Computed values

Measurements on TeO3 (R-3c) find a volume of 11.35 Å³/atom (diffraction). When β-TeO3 is calculated with r2SCAN, the mean atomic volume is 12 Å3/atom. When BaFe2O6 (P-31m) is calculated with r²SCAN+U, the mean atomic volume is 13 Å3/atom. We ran r²SCAN+D3 on LuAl3C3 (P63/mmc) and found that its mean atomic volume is 12 Å3/atom. When CaY2Pt (Pnma) is calculated with PBE, the mean atomic volume is 29 Å3/atom. When Na3CuTe2 (Ibam) is calculated with r2SCAN, the mean atomic volume is 28 Å3/atom. When Cs4NiO2Br3 (P-1) is calculated with r2SCAN, the mean atomic volume is 37 Å3/atom. We ran r²SCAN+U on Li5V4O9 (Cm) and found that its mean atomic volume is 9 Å3/atom. As measured, Ca2In (Pnma) has a volume of 32.53 Å³/atom (diffraction). We ran PBE on Ca2In (Pnma) and found that its mean atomic volume is 32 Å3/atom. We ran r²SCAN+U on BaCrO3(TeO3) (P21) and found that its mean atomic volume is 17 Å3/atom. In experiments on Zr3N4 (I-43d), the volume is 10.94 Å³/atom (diffraction). We ran PBE on Zr3N4 (P63/m) and found that its mean atomic volume is 15 Å3/atom. When Cs3NbTe4 (Cmc21) is calculated with PBE, the mean atomic volume is 51 Å3/atom. We ran vdW-DF-cx on PbSbO2I (Cmcm) and found that its mean atomic volume is 21 Å3/atom. When (ClO2)ClO4 (P1) is calculated with r²SCAN+rVV10, the mean atomic volume is 15 Å3/atom. We ran r2SCAN on Na2HgS2 (I4/mmm) and found that its mean atomic volume is 36 Å3/atom. Experimentally, WSe2 (P63/mmc) has a volume of 20.15 Å³/atom (diffraction). We ran r²SCAN+D4 on WSe2 (R3m) and found that its mean atomic volume is 22 Å3/atom. When K2Se (Fm-3m) is measured, the volume is 37.69 Å³/atom (diffraction). When antifluorite K2Se is calculated with r²SCAN+rVV10, the mean atomic volume is 37 Å3/atom. When Na3TaS4 (I-43m) is calculated with r²SCAN+rVV10, the mean atomic volume is 22 Å3/atom. In experiments on NaVSi2O6 (C2/c), the volume is 10.67 Å³/atom (296 K, diffraction). When NaVSi2O6 (Pbcn) is calculated with r²SCAN+U, the mean atomic volume is 11 Å3/atom. We ran r2SCAN on Rb2FeVO5 (P212121) and found that its mean atomic volume is 19 Å3/atom. Measurements on LiBr (Fm-3m) find a volume of 20.81 Å³/atom (diffraction). We ran r²SCAN+U on rock-salt LiBr and found that its mean atomic volume is 21 Å3/atom. In experiments on KAuI4 (P21/c), the volume is 38.89 Å³/atom (diffraction). When KAuI4 (I4/mcm) is calculated with HSE06, the mean atomic volume is 44 Å3/atom. We ran r²SCAN+rVV10 on Nb3Se2I4 (Cc) and found that its mean atomic volume is 29 Å3/atom. When Au4P2S6 (C2) is calculated with optB86b-vdW, the mean atomic volume is 21 Å3/atom. When Ar2FeScF6 (Fm-3m) is calculated with r²SCAN+U, the mean atomic volume is 13 Å3/atom. In the lab, Na2HgO2 (I4/mmm) shows a volume of 15.58 Å³/atom (diffraction). When Na2HgO2 (Fddd) is calculated with r²SCANh, the mean atomic volume is 16 Å3/atom. Measurements on K4W2OCl10 (I4/mmm) find a volume of 26.40 Å³/atom (diffraction). When K4W2OCl10 (I4/mmm) is calculated with r²SCAN+rVV10, the mean atomic volume is 25 Å3/atom. When In4PbBi4 (P3m1) is calculated with r2SCAN, the mean atomic volume is 39 Å3/atom. Experiment gives CsFeS2 (Immm) a volume of 28.79 Å³/atom (diffraction). When CsFeS2 (Immm) is calculated with r²SCAN+rVV10, the mean atomic volume is 28 Å3/atom. When K2BeSiS4 (C2) is calculated with r2SCAN, the mean atomic volume is 24 Å3/atom. We ran r²SCAN+rVV10 on NaBiTeSe (P3m1) (spin-paired calculation) and found that its mean atomic volume is 30 Å3/atom. When ScCrV2O6 (R3) is calculated with r²SCAN+U, the mean atomic volume is 10 Å3/atom. We ran r²SCAN+rVV10 on KCo2TcS4 (Cm) and found that its mean atomic volume is 23 Å3/atom.